We ran PBEsol on rock-salt CdTe (Fm-3m) (-1.5% biaxial strain in the (111) plane) and found that its volume is 26.5 Å^3/atom. In experiments on unstrained CdTe (F-43m), the volume is 34.01 Å³/atom (diffraction).
We ran optPBE-vdW on SbCl5 (P21/c, monoclinic) (remark: doubtful: it includes the strain energy of another functional's geometry) and found that its E_f is -0.83 eV/atom.
We ran HSE06 on CsVSb (P4/nmm) and found that its largest on-site spin moment is 1.983 Bohr magnetons.
We ran revTPSS on BeCaO2 (I-42d, tetragonal) ((001) in-plane biaxial strain of +1.5%) and found that its strong-absorption onset (α = 10 μm⁻¹) is 5.656 eV, its R at 589 nm is 10.53 %, its n(589 nm) is 1.960, its Im(ñ) at 589 nm is 0.000, its n(193 nm) is 2.547 and its Im(ñ) at 193 nm is 0.687.
When C16H20S2 (P-1) (at 4 GPa) is calculated with r2SCAN+D3(BJ)-ATM, the theoretical minimum direct band gap is 2.454 eV.
We ran PBEsol on NaIn2Cl3 (Immm, orthorhombic) and found that its E_f is -1.11 eV/atom.
We ran HISS on Zr2NbCo2 (Immm) (remark: without LO-TO splitting) and found that its highest phonon wavenumber at q = 0 (without LO–TO splitting) is 260 cm-1.
We ran PBEsol on SrTa2O6 (P-31m) and found that its volume is 14.3 Å^3/atom. In the lab, SrTa2O6 (Pnma) shows a volume of 13.12 Å³/atom (diffraction).
When ScSb3Se4TeS (Pm, monoclinic) (external pressure of 3 GPa) is calculated with rev-vdW-DF2, the volume is 25.3 Å^3/atom.
We ran PBEsol on SrFeBi2O6 (R3, rhombohedral) (uniaxial strain ε = +3% along [0001]) and found that its largest on-site spin moment is 3.763 Bohr magnetons, its strain energy is 2.925 meV per atom and its uniaxial stress (+ tensile, − compressive) is 2.363 GPa.
When Nb2O5 (P-1, triclinic) (external pressure of 16 GPa) is calculated with AK13, the theoretical electronic band gap is 2.63 eV. As measured, Nb2O5 (phase not stated) has a band gap of 3.4 eV (n-type).
We ran HSE06+D3(BJ) on ordered Hf0.25Zr0.75S0.25Te1.75 (P3m1, trigonal) ((0001) in-plane biaxial strain of +1.6%) and found that its electronic density of states near the Fermi level (within about 0.4 eV) is 0.132 states/eV per atom.
We ran PBEsol on 2H-GeC and found that its static ε_r is 11.0.
When Cd2Hg2ZnTe5 (I-4m2) is calculated with PBEsol (remark: doubtful: differences from other cells or methods may come from unequal k-meshes, smearings or other settings), the stiffness matrix element C44 is 21.05 GPa.
When Cs2K3AuO2Te (P-4m2, tetragonal) (with the lattice vectors of K3Rb2AuO2Te) is calculated with HSE06, the theoretical minimum direct band gap is 2.479 eV.
When ordered Cs2CaCl2I0.5Br1.5 (Amm2, orthorhombic) (uniaxial strain ε = +1% along [010]) is calculated with RS-DDH (remark: doubtful: differences from other cells or methods may come from unequal k-meshes, smearings or other settings), the theoretical minimum direct band gap is 6.864 eV.
We ran PBEsol+DMFT on Zr3VC2P2 (P-3m1) and found that its largest long-lived d-shell local moment in the paramagnetic state is 0.201 Bohr magnetons, its maximum instantaneous local moment of a d shell is 1.828 Bohr magnetons and its mass enhancement factor is 1.104.
We ran PBEsol on NaSbSe2 (R-3m, rhombohedral) and found that its calculated density is 4.953 g cm⁻³, its mean NN distance is 2.907 Å, its cell length a is 4.089 Å, its unit-cell parameter c is 21.02 Å and its average Na-site bond length (6 nearest neighbors) is 3.011 Å. In the lab, NaSbSe2 (β, NaCl type, high-temperature modification, Fm-3m) shows a density of 4.68 g/cm³ (directly measured, not X-ray density).
We ran HSE06+D3(BJ) on CuGaSb (I4mm, tetragonal) (remark: doubtful: it includes the strain energy of another functional's geometry) and found that its E_f is 0.18 eV/atom.
We ran PBEsol+D3(BJ) on C12H18Cd2Cl4N6S2 (P-1, triclinic) (remark: doubtful: it includes the strain energy of another functional's geometry) and found that its E_f is -0.27 eV/atom.
When ordered Cs2Rb0.5K0.5Bi (P-62m, hexagonal) is calculated with r2SCAN, the relative energy E_rel (reference: P-6m2 ordering) is -1.204 meV per atom.
When Ag2MnSiSSe3 (Cm, monoclinic) is calculated with LDA, the largest on-site spin moment is 4.430 Bohr magnetons.
We ran PET-OMat-S (machine-learned potential) on PdNi2 (P-3m1, trigonal) ((0001) in-plane biaxial strain of +1.5%) and found that its strain energy is 5.932 meV per atom and its direction-averaged in-plane stress σ_ip (positive for tension) is 4.869 GPa.
We ran vdW-DF-cx on Nb4O5 (P42/nmc, tetragonal) ((100) in-plane biaxial strain of +2.4%) and found that its electronic density of states near the Fermi level (within about 0.4 eV) is 0.373 states/eV per atom.